At the HSE06 level, the (110) facet of TiPdZn₂ (F4̄3m) (4.3-Å-thick slab) (remark: doubtful) shows a DOS within ~0.2 eV of E_F of 0.479 states/eV per atom.
At the MACE-MPA-0 (machine-learned potential) level, Ag₃Cu₂ (I4/mmm) (remark: without LO-TO splitting) shows a highest Γ-point phonon frequency of 190 cm^-1.
At the LDA level, the (100) facet of ScCuSSe (C2/m) (12.4-Å-thick slab) shows a conduction band minimum below the vacuum level of 4.28 eV.
At the r2SCAN level, the (001) facet of anti-PbCl2-type cesium sulfide (15.4-Å-thick slab) shows a γ_surf of 0.19 J m-2.
At the r2SCAN level, CaTi₂Ir₂ (I4/mmm) shows an a of 4.227 Å and a unit-cell edge length c of 10.85 Å.
At the PBEsol level, a neutral gallium interstitial in Mg₂Pt₃Ga₂ (R3̄m) (calculated in a cell of 28 atoms) shows a DOS within ~0.4 eV of E_F of 0.217 states/eV per atom.
According to HSE12s, the (010) surface of SbAlTe3 (P21/m) (4.0 Å film) has a conduction band minimum below the vacuum level of 3.68 eV.
According to r2SCAN, neutral antisite ruthenium on the gallium sublattice (11-fold site) in URuGa₅ (P4/mmm) (28-atom supercell, elemental reference states) (remark: doubtful: it includes the strain energy of another functional's geometry) has an energy of formation of 1.75 eV.
At the LDA level, the (001) facet of CsVSe₂ (C2/c) (5.3-Å-thick slab) shows a net magnetic moment μ of 0.50 μ_B/atom.
At the optPBE-vdW level, Pt4NiCu5 (C2/m) (remark: doubtful: it includes the strain energy of another functional's geometry) shows a heat of formation of -0.08 eV/atom.
According to r2SCAN, In substituting for Zn (6-fold site) in TaZn2 (P63/mmc) (1 in 24) has an energy of substitution of 0.54 eV.
According to HSE06, a (001)-oriented film of Au₄Ag₃In₂ (~8 Å thick, indexed on the ordered crystal's axes, outermost Ag replaced by Sn) has a DOS within ~0.2 eV of E_F of 0.261 states/eV per atom.
According to PBEsol+D3(BJ), BaSr₃S₄ (P4/mmm) (remark: doubtful: it includes the strain energy of another functional's geometry) has a heat of formation of -2.46 eV/atom.
According to r2SCAN, Ra₂CaSeO₆ (Fm3̄m) has a mean atomic volume of 14.5 Å³ per atom.
According to PBEsol, a (11-20) film of Ca2SF2 (about 10 Å thick (on the ordered crystal's own axes), with Zn for the outermost Ca) has an ionisation energy of 6.48 eV.
According to PBEsol, a (110)-oriented film of Sr₂Cu (t ≈ 8 Å, outermost Cu atoms replaced with Au) has a mean nearest-neighbour (NN) spacing of 3.176 Å, a geometric thickness (center to center of the outermost atoms) of 5.499 Å and a distance from a substituent to the closest unsubstituted atom of the slab of 3.080 Å.
At the SG4 level, the (010) surface of Ga5PAs3Sb (Cm) (8.1 Å film) shows an ionisation energy of 4.81 eV.
According to HSE06, the (101̄0) facet of K₂Mg₂Si₂O₇ (P3̄1m) (8.8-Å-thick slab) has a calculated energy band gap of 4.43 eV.
At the PBEsol+DMFT level, AgNi₂Cu₂ (Fmm2) shows a largest long-lived d-shell local moment in the paramagnetic state of 0.340 Bohr magnetons, a largest equal-time local magnetic moment of any d shell of 1.017 Bohr magnetons and a quasiparticle mass enhancement of 2.161.
At the PBEsol level, antimony-site lead in SnSb₃ (R3̄m) (1 out of 24) shows a DOS within ~0.4 eV of E_F of 0.443 states/eV per atom.
At the MACE-MPA-0 (machine-learned potential) level, RhCu₂Al₃ (P4/mmm) shows a second-order elastic constant C44 of 87.94 GPa and a VRH Poisson's ratio of 0.337.
At the r2SCAN50 level, lithium cobalt phosphate (C2/c) shows a calculated largest gap near E_F of 9.887 eV, a calculated electronic gap between occupied and empty levels of 9.887 eV and a highest spin magnetic moment among all atomic sites of 2.778 Bohr magnetons. When LiCoPO4 (Pnma) is measured, the optical gap is 4.6 eV (powder, main absorption edge in diffuse reflectance). When LiCoPO4 (olivine, Pnma) is measured, the ordered moment is 3.35 μB (for Co).
At the HSE06 level, a (010)-oriented film of SrAg₂In₅ (~12 Å thick, indexed on the ordered crystal's axes, outermost In replaced by Pb) shows a calculated energy band gap of 0.00 eV.
At the HSE06 level, the (001) surface of LaRhSi (P213) (6.3 Å film) shows a work function Φ of 3.31 eV.